Simulation summary

Crystal	Symmetry	System	Functional	Remark	Result	lab value
ordered Hf₀.₅Ti₀.₅O₂(001)	P2₁, No. 4	15.1-Å-thick slab	LDA	-	ionization potential (IP) 4.78 eV	-
orthorhombic SnF₂	-	-	PBEsol	-	ΔH_f -2.26 eV atom⁻¹	SnF2 (C2/c): formation enthalpy -672.1 kJ/mol, or -2.322 eV per atom (at 298 K, by solution calorimetry)
rock-salt PbTe	Fm3̄m, No. 225	Ag at the Pb position, 1 in every 16 substituted	r2SCAN	doubtful	energy of substitution 1.53 eV	-
Ga8TeSe7	P3m1	-	PBE+D3(BJ)	-	lattice constant a 3.819 Å; c lattice constant 32.02 Å	-
B₂NP	P3m1, No. 156	-	PBE	-	elastic constant C13 55.30 GPa; elastic constant C33 643.8 GPa; elastic constant C44 166.6 GPa; VRH Poisson's ratio 0.164; hardness (Vickers, empirical estimate) 27.96 GPa; longitudinal wave speed c_L in a polycrystal 12.15 km s⁻¹	-
CoNiSi2	Pmn21	(100) surface, 7.9 Å film	PBE	-	mean NN distance 2.236 Å; slab thickness between the outermost nuclei 6.118 Å; shortest nearest-neighbor distance 2.188 Å	-
tetragonal InTe	I4/mcm, No. 140	Al at the In position (4-fold site), 25% Al substitution	r2SCAN	-	computed largest E_g near the Fermi energy 0.290 eV; computed energy separation between the highest filled and lowest empty states 0.290 eV	undoped InTe (I4/mcm): band gap 0.22 eV (polycrystal, optical absorption)
cubic TiSrO₃	Pm3̄m, No. 221	Zr at the Ti position, 1 in every 8 substituted	PBEsol	-	lattice constant a 3.923 Å; doped-site bond distance d_avg, averaged over the 6 nearest neighbours 2.031 Å; relative change in volume per atom 2.449 %	-